GFN1-xTB (tight binding) gives ordered In0.75Ga0.125Al0.125N [P3m1, no. 156] (-3% uniaxial strain along [0001]) a V/N of 16 A^3/atom. PBEsol+D3(BJ) gives In6AsSb5 [P3m1, no. 156] (+1% biaxial strain in the (0001) plane) a V/N of 33 A^3/atom. r2SCAN meta-GGA predicts that ScCu2 [I4/mmm, no. 139] has a V/N of 15 A^3/atom. PET-OMAD-S (machine-learned potential) gives sulfur [Pm-3m, no. 221] a V/N of 16 A^3/atom. When S (Fddd) is measured, the volume is 25.78 Å³/atom (diffraction). PET-MAD-S 1.6 (machine-learned potential) gives ordered InTe0.5S0.5 [Fmmm, no. 69] (-1.6% uniaxial strain along [001]) a V/N of 30 A^3/atom. GGA-PBE predicts that Co3Sn2 [R-3m, no. 166] (+4.5% biaxial strain in the (0001) plane) (remark: doubtful) has a V/N of 17 A^3/atom. PBE+D3(BJ) gives ordered Ge0.5Si0.5N [R3m, no. 160] (-1% biaxial strain in the (0001) plane) a V/N of 13 A^3/atom. PET-MAD-S 1.6 (machine-learned potential) predicts that KMgSb [P4/nmm] (-1.5% biaxial strain in the (001) plane) has a V/N of 31 A^3/atom. Measurements on unstrained KMgSb (P4/nmm) find a volume of 31.65 Å³/atom (diffraction).